compound & symmetry & lab value & method & remark & formation energy [eV/atom] \\
\hline
MgZn4S3Se2 & R3m & - & DFT-PBE & - & -0.9 \\
Pt2MnO4 & Fd-3m & - & PBE+U & - & -0.9 \\
AlAsInSb & R3m, No. 160 & - & DFT-PBE & - & -0.2 \\
HfO4Ta & P21/c, No. 14 & - & TPSS & doubtful: it includes the strain energy of another functional's geometry & -3.0 \\
AlO4Ta & I41/amd, No. 141 & - & MACE-MPA-0 (machine-learned potential) & - & -3.0 \\
Al2GaK & F-43m, No. 216 & - & SCAN & - & 0.3 \\
Ge5PbSn4 & R3m, No. 160 & - & DFT-PBEsol & - & 0.1 \\
GePd6Si2 & P-6, No. 174 & - & DFT-PBE & - & -0.6 \\
EuF4Zn & Cmcm, No. 63 & - & PBE+U & - & -3.3 \\
CaSrRu2O6 & Imm2 & - & DFT-PBEsol & - & -1.9 \\
α-quartz SiO2 & P3121 & formation enthalpy = -910.6 kJ/mol (298.15 K, CODATA key value) & DFT-PBEsol & - & -2.9 \\
Co4FeNi3 & P-4m2, No. 115 & - & DFT-PBEsol & doubtful & 0.1 \\
Cu2S & Cmcm, No. 63 & Cu2S (α): formation enthalpy = -79.5 kJ/mol (298.15 K) & DFT-PBE & - & -0.1 \\
HgGaSe2 & I-42m & - & DFT (LDA) & doubtful: it includes the strain energy of another functional's geometry & -0.3 \\
RuNbO4 & Cmmm & - & DFT-r2SCAN & doubtful: it includes the strain energy of another functional's geometry & -2.1 \\
CoCs3CuO4 & Cmcm, No. 63 & - & PBE+U & - & -1.4 \\